Calculated properties

According to r2SCAN+SOC, KLiRbIrH₆ [No. 216] has a mean electron effective mass of 0.51 m_e.
At the PBEsol level, K₂AcAlSe₄ [No. 10] (remark: doubtful) shows a mean electronic relative permittivity of 6.187 and a long-wavelength refractive index (mean over directions) of 2.487.
At the PBEsol level, Cs3RbK2Au3Cl3 [Cm] shows a formation energy of -1.03 eV/atom.
At the rev-vdW-DF2 level, MgInBr₂Cl [No. 123] shows a volume of 27.7 Å³/atom.
At the PBEsol level, In₃Ga₂AsBi₄ [No. 44] shows a formation energy of 0.03 eV/atom.
At the rev-vdW-DF2 level, VTi₃C₄ [No. 139] shows a density of states within about 0.2 eV of the Fermi level of 0.326 states/eV per atom.
According to HLE17, SrPbSn2O6 [R3] has a mean electron effective mass of 0.69 m_e.
According to PBEsol, TiTaNb₄N₆ [No. 187] has a formation energy of -1.40 eV/atom.
According to TPSS, Al₃AsSb₂ [No. 119] (-1.2% biaxial strain in the (001) plane) has a volume of 27.2 Å³/atom.
At the r2SCAN level, KYSe2 [C2/m] shows a volume of 29.5 Å³/atom.
According to r2SCAN, LuScO₄ [No. 8] (on the lattice of LuYO4) has a calculated smallest direct gap of 3.811 eV.
According to PET-MAD-S 1.6 (machine-learned potential), ε-Au₃In (-3% uniaxial strain along [001]) has a lowest optical phonon at the zone centre (negative if imaginary) of 39.41 cm⁻¹.
Experimentally, unstrained SrHfO3 (cubic perovskite, Pm-3m) has a band gap of 6.1 eV. According to PBEsol, tetragonal SrHfO₃ [No. 140] (-1.5% biaxial strain in the (110) plane) has a calculated band gap of 4.06 eV.
At the SOGGA11 level, CuAg₃In₂ [No. 10] shows a density of states within about 0.2 eV of the Fermi level of 0.328 states/eV per atom.
At the PET-OMAD-S (machine-learned potential) level, In₃SbSeS [No. 63] shows a formation energy of -0.33 eV/atom.
At the PET-MAD-S 1.6 (machine-learned potential) level, LaSiAl3 [I4mm] shows a lowest optical phonon at the zone centre (negative if imaginary) of 113.8 cm⁻¹.
At the r2SCAN level, Cu₂GaBTe₄ [No. 82] shows a formation energy of -0.11 eV/atom.
According to LDA, ZnZrNi₂ [No. 123] (on the lattice of MgZrNi2) has a density of states within about 0.2 eV of the Fermi level of 0.762 states/eV per atom and a mean Fermi velocity of 3.401 10⁵ m/s.
According to HSE06, Cd₄Zn₂Se₂Te₃S [No. 1] has a volume of 29.2 Å³/atom.
According to GFN1-xTB (tight binding), AlB₃N₂As₂ [No. 35] (remark: doubtful: it relaxed to a cell whose proportions differ from the given one's by over 8%) has a volume of 10.8 Å³/atom.
According to HSE06, MAX-phase Ti₂AlN (+1.12% shear strain between [0001] and [11-20]) has a density of states within about 0.2 eV of the Fermi level of 0.359 states/eV per atom, an energy relative to the unstrained cell of 0.698 meV/atom and a shear stress of 1.560 GPa.
According to HSE06, TiCuAl₅ [No. 123] (remark: without LO-TO splitting) has a highest zone-center phonon frequency of 344 cm-1.
At the HSE06 level, TaRu₃Al₂ [No. 65] shows a calculated band gap of 0.00 eV.
According to HSE06, KNaCu₂Br₄ [No. 23] has a mean electron effective mass of 0.48 m_e.
According to rev-vdW-DF2, Sc4HfTiIr6 [C2/m] has a density of states within about 0.4 eV of the Fermi level of 0.513 states/eV per atom.
At the PBEsol level, Ga₂Al₃P₄As [No. 44] (+2.4% biaxial strain in the (010) plane) (remark: without LO-TO splitting) shows a highest zone-center phonon frequency of 444 cm-1.
Measurements on unstrained AgAlSe2 (I-42d) find a band gap of 2.55 eV. At the GW (G₀W₀@HSE06) level, AgAlSe₂ [No. 156] (-0.75% uniaxial strain along [1-100]) shows a calculated smallest direct gap of 2.330 eV.
At the PBEsol level, BeSiBiSb [Cc] shows a formation energy of 0.21 eV/atom.
According to r2SCAN, SrBiBS₄ [No. 12] (+2.4% biaxial strain in the (100) plane) (remark: without LO-TO splitting) has a highest zone-center phonon frequency of 891 cm-1.
According to MS-B86bl, Ti2Co3Al [R-3m] has a volume of 12.6 Å³/atom.
In the lab, unstrained MgSiO3 (Pbca) shows a volume of 10.41 Å³/atom (diffraction). According to r2SCAN, MgSiO3 post-perovskite [Cmcm] (+2% uniaxial strain along [010]) has a volume of 8.2 Å³/atom.
According to MACE-MPA-0 (machine-learned potential), MoAgNi₂ [No. 25] has a bulk modulus of 177 GPa.